Calculated properties

r2SCAN+U+rVV10 run on K3Ag2NiBr9 in P21/m finished: enthalpy of formation = -1.03 eV/atom
r2SCAN+U run on melilite-type Sr₂CoGe₂O₇ finished: enthalpy of formation = -2.39 eV/atom
r²SCAN run on LaRh₂Bi₂ in P2₁/m finished: enthalpy of formation = -0.60 eV/atom
r²SCAN run on Li7AsN4 in P42/nmc finished: enthalpy of formation = -0.61 eV/atom
r2SCAN+rVV10 run on BaAl₂Sb₂ in R3̄m finished: enthalpy of formation = -0.58 eV/atom
r²SCAN run on Tl2Ag2US4 in C2/m finished: enthalpy of formation = -0.86 eV/atom
r²SCAN run on orthorhombic strontium monouranate finished: enthalpy of formation = -3.43 eV/atom; vs experiment: formation enthalpy -1985 kJ/mol (calorimetry)
r2SCAN+rVV10 run on Pt3IrTe8 in C2/m finished: enthalpy of formation = -0.42 eV/atom